Simulation summary

compound	space group	case	lab value	theory	remark	result
L12 Ag3Au	Pm-3m	-	-	AM05	-	volume per atom 16.9 A^3/atom
CoNi3Si4	Pm	+1.5% shear strain between [100] and [010]	-	GGA-PBE	-	average nearest-neighbor distance 2.279 Å; shortest Co–X distance (X in the first shell) 2.265 Å; first-shell Co bond distance (max.) 2.369 Å
ScGe2SbTe5	P3m1, no. 156	(0001) in-plane biaxial strain of -1.5%	-	HSE03	-	theoretical band gap Eg 0.58 eV
Zn2YKSb2	Pmm2, no. 25	at a pressure of 3 GPa	-	GGA-PBE	-	volume per atom 24.6 A^3/atom
2H beta-GaSe	-	at a pressure of 1.5 GPa	GaSe (P63/mmc) at ambient pressure: volume = 24.24 Å³/atom (diffraction)	BLYP+D3	-	volume per atom 25.3 A^3/atom
AgNO2	Imm2	+1.2% uniaxial strain along [100]	-	GW (G0W0 from PBE)	-	theoretical band gap Eg 3.09 eV
NiCoSi2	P4/mmm, no. 123	(100) in-plane biaxial strain of -1.2%	-	GGA-PBEsol	-	lowest zone-centre optic mode frequency (negative when imaginary) 122.2 cm-1
diamond-cubic Ge	Fd-3m, no. 227	-	volume = 22.64 Å³/atom (298 K, diffraction)	GFN1-xTB (tight binding)	-	volume per atom 24.4 A^3/atom
Ga4NiPdLa2	Amm2, no. 38	-	-	revPBE	-	electronic DOS in a window of about ±0.2 eV centered on the Fermi energy 0.685 states/eV per atom
SnGe3	P63mc, no. 186	-	-	r²SCAN	without LO-TO splitting	top zone-centre optical mode 266 cm-1
Sn2CdMgO6	R3, no. 146	uniaxial [1-100] strain of -1%	-	GGA-PBEsol	-	mean transverse strain ε_trans 0.341 %
wurtzite InN	-	uniaxial [0001] strain of +1.6%	-	GGA-PBEsol	-	mean transverse strain ε_trans -0.426 %
MgP2TiTe6	C2, no. 5	-	-	LDA	not the ground state	magnetization M 0.01 μB per atom
PtS2	-	nanosheet, +2% in-plane biaxial strain	-	HSE06	-	theoretical lowest direct bandgap 2.551 eV
Lu2FeGa8	P4/mmm	-	-	r²SCAN	-	electronic DOS in a window of about ±0.4 eV centered on the Fermi energy 0.348 states/eV per atom
HgMn2Si	Pmmm, no. 47	constrained to the Mn2HgGe lattice	-	GGA-PBEsol	-	electronic DOS in a window of about ±0.2 eV centered on the Fermi energy 0.842 states/eV per atom; Fermi velocity averaged over the Fermi surface 2.693 10⁵ m/s; spin polarization ratio near the Fermi energy -22.20 %; maximum local spin moment 2.796 Bohr magnetons